Simulation summary

## Ti2O(PO4)2 (C2/m)
DD-r2SCANH results
calculated bandgap energy: 5.22 eV

## Sr2InTaO6 (I4/m)
r²SCAN results
calculated bandgap energy: 4.85 eV
observed: Sr2InTaO6 (P21/c): band gap 3.84 eV (powder, diffuse reflectance)

## inverse spinel MgIn2O4 (Imma)
HSE results
calculated bandgap energy: 2.97 eV

## KNdZnTe3 (Cmcm)
HSE results
remark: 4f levels left out
calculated bandgap energy: 2.03 eV

## Ba2Ta2O7 (Cmcm)
HSE results
calculated bandgap energy: 4.50 eV

## Ca4AsCl5 (C2/m)
r2SCANh results
calculated bandgap energy: 2.64 eV

## LaGaOSe2 (Pca21)
DD-RSH-CAM with spin-orbit coupling results
calculated bandgap energy: 2.85 eV

## FeBrCl (P63mc)
HSE results
calculated bandgap energy: 3.66 eV

## Lu2ZrO5 (C2/c)
DD-RSH-CAM with spin-orbit coupling results
calculated bandgap energy: 7.32 eV

## BiSbTe3 (R3m)
HSE06+D3 results
remark: without spin-orbit coupling
calculated bandgap energy: 0.42 eV

## SrCaMgAs2 (Cmc21)
DD-r2SCANH with spin-orbit coupling results
calculated bandgap energy: 1.83 eV

## CaTa4O10 (P1)
r²SCAN results
calculated bandgap energy: 0.40 eV